First-principles data

Calculations on BaCaAl4Se4Te4 [C222] with DFT (LDA) (remark: doubtful: it includes the strain energy of another functional's geometry) yield a formation enthalpy of -1.0 eV atom⁻¹.

With r2SCAN+SOC, we obtain for PdLaSi₂ [Cmcm] (remark: doubtful: it includes the strain energy of another functional's geometry) a formation enthalpy of -0.9 eV atom⁻¹.

With DFT-PBEsol, we obtain for ScHfRhZn [P4mm] a formation enthalpy of -0.6 eV atom⁻¹.

With hybrid DFT (HSE06), we obtain for CaPdMnGe2 [I-4m2] (remark: doubtful: it includes the strain energy of another functional's geometry) a formation enthalpy of -0.6 eV atom⁻¹.

Calculations on Ca2MgAsBi [Cmc21] with hybrid DFT (HSE06) yield a formation enthalpy of -1.0 eV atom⁻¹.

Calculations on Co₅WTiTa₅ [Cm] with MACE-MPA-0 (machine-learned potential) (remark: not the ground state; doubtful: it relaxed to a cell whose proportions differ from the given one's by over 8%) yield a formation enthalpy of -0.2 eV atom⁻¹.

With SevenNet-l3i5 (machine-learned potential), we obtain for AuTa₆Sb [P4̄m2] a formation enthalpy of -0.1 eV atom⁻¹.

Calculations on Au₃Sc₄Ge [R3̄m] with PET-MAD-S 1.6 (machine-learned potential) yield a formation enthalpy of -0.8 eV atom⁻¹.

Calculations on Cu₈Rh [I4/mmm] with r2SCAN+SOC (remark: doubtful: it includes the strain energy of another functional's geometry) yield a formation enthalpy of 0.0 eV atom⁻¹.

With BEEF-vdW, we obtain for Cs2MgSn [Cmcm] a formation enthalpy of -0.2 eV atom⁻¹.

Calculations on Hg₂Zn₂S₃Se [Pm] with optB86b-vdW (remark: doubtful: it includes the strain energy of another functional's geometry) yield a formation enthalpy of -0.5 eV atom⁻¹.

In experiments on AuCu (P4/mmm), the formation enthalpy is -18 kJ/mol. With hybrid DFT (HSE06), we obtain for AuCu [R-3m] (remark: doubtful: it includes the strain energy of another functional's geometry) a formation enthalpy of 0.0 eV atom⁻¹.

With MACE-MPA-0 (machine-learned potential), we obtain for a sheet of TaSn4S5Se5 [Cm] (1 layer) (remark: doubtful: it includes the strain energy of another functional's geometry) a formation enthalpy of -0.5 eV atom⁻¹.

Calculations on NbMoSe₄ [Pmma] with DFT (r2SCAN) (remark: doubtful: it includes the strain energy of another functional's geometry) yield a formation enthalpy of -0.9 eV atom⁻¹.

Calculations on CuZnGa₂In₂O₈ [Pm] with TM (remark: doubtful: it includes the strain energy of another functional's geometry) yield a formation enthalpy of -1.6 eV atom⁻¹.

Calculations on Nb₂YLaO₈ [I4̄] with LAK (remark: doubtful: it includes the strain energy of another functional's geometry) yield a formation enthalpy of -3.6 eV atom⁻¹.

Calculations on NaHgF3 [R3c] with DFT-PBEsol yield a formation enthalpy of -1.9 eV atom⁻¹.

With BEEF-vdW, we obtain for Lu₄Sr₂BaO₉ [R32] (remark: doubtful: it includes the strain energy of another functional's geometry) a formation enthalpy of -3.3 eV atom⁻¹.

With DFT (r2SCAN), we obtain for CuPt₂Co [P4/mmm] a formation enthalpy of -0.2 eV atom⁻¹.

Calculations on Ga₆PtNi₃La [Amm2] with DFT (LDA) (remark: doubtful: it includes the strain energy of another functional's geometry) yield a formation enthalpy of -0.6 eV atom⁻¹.

Calculations on BaSrMg12Zn8 [P-6m2] with PET-OMAD-S (machine-learned potential) yield a formation enthalpy of -0.1 eV atom⁻¹.

With DFT (LDA), we obtain for ScYN₂ [I4₁/amd] a formation enthalpy of -2.2 eV atom⁻¹.

With DFT (LDA), we obtain for Tl₂MgSiTe₂Se₂ [C2] a formation enthalpy of -0.5 eV atom⁻¹.

With hybrid DFT (HSE06), we obtain for Ga₃Pd₂Sr [P6/mmm] a formation enthalpy of -0.7 eV atom⁻¹.

Calculations on Al₄GaY₅ [P4/mmm] with DFT-PBEsol yield a formation enthalpy of -0.5 eV atom⁻¹.

Calculations on GaInAg₂Te₄ [I4̄2m] with r2SCAN+D3(BJ)-ATM (remark: doubtful: it includes the strain energy of another functional's geometry) yield a formation enthalpy of -0.3 eV atom⁻¹.

With DFT-PBEsol, we obtain for HfAsP [P4/nmm] a formation enthalpy of -0.9 eV atom⁻¹.

With SevenNet-l3i5 (machine-learned potential), we obtain for Al₂GaN₃ [I4̄m2] a formation enthalpy of -1.1 eV atom⁻¹.

With DFT-PBEsol, we obtain for BaS3 [Aea2] (remark: doubtful: two programs disagree under PBEsol) a formation enthalpy of -1.1 eV atom⁻¹.

Calculations on AlRu₄Hf₃ [Pmmm] with DFT-PBEsol yield a formation enthalpy of -0.7 eV atom⁻¹.

With PET-MAD-S 1.6 (machine-learned potential), we obtain for RuNb₂Ta₂ [I4/mmm] a formation enthalpy of -0.2 eV atom⁻¹.

With DFT-PBEsol, we obtain for Bi₂ScZr₃La₄Sb₂ [C2] a formation enthalpy of -0.7 eV atom⁻¹.